Simulation summary

| crystal | symmetry | case | theory | atomic volume [A^3/atom] | expt. |
|---|---|---|---|---|---|
| Mn3Co4Ga | P4/mmm | - | SOGGA | 11.1 | - |
| monoclinic benzene (C6H6) | P21/c | at 4 GPa | rVV10 | 7.6 | C6H6 (P21/c) at ambient pressure: volume = 8.58 Å³/atom (296 K, diffraction) |
| Hf4AlC3 | P6_3/mmc | - | MACE-MPA-0 (machine-learned potential) | 14.6 | - |
| ordered Ga0.5Al0.5N | Cm | - | r²SCAN | 10.9 | - |
| Co3Si | Cmcm | - | PET-OMat-S (machine-learned potential) | 10.7 | - |
| keatite (SiO2) | - | - | CHGNet 0.3.0 (machine-learned potential) | 14.7 | volume = 13.22 Å³/atom (293 K, diffraction) |
| HfTiNbGa | P4mm | - | LDA | 16.8 | - |
| anti-Ruddlesden–Popper Ca4As2O | I4/mmm | +1.5% biaxial strain in the (100) plane | PBEsol | 22.7 | - |
| Zr2CoNiSi2 | C2/m | +1.5% uniaxial strain along [100] | r²SCAN | 14.8 | - |
| TaRuSi | Pnma | - | r²SCAN | 14.6 | - |
| spinel Mg2GeO4 | - | pressurized to 2.5 GPa | r²SCAN | 9.9 | Mg2GeO4 (Fd-3m) at ambient pressure: volume = 10.01 Å³/atom (diffraction) |
| SrAgSn | P-6m2 | - | MACE-MPA-0 (machine-learned potential) | 27.9 | - |
| BaBi2 | Cmcm | - | BEEF-vdW | 38.8 | - |
| Ga5Al3Se7S | P3m1 | pressurized to 1 GPa | HSE06+D3 | 23.8 | - |
| La2PO2 | I4/mmm | - | r²SCAN | 20.8 | - |
| ScAl6GaAs8 | P3m1 | - | WC | 23.5 | - |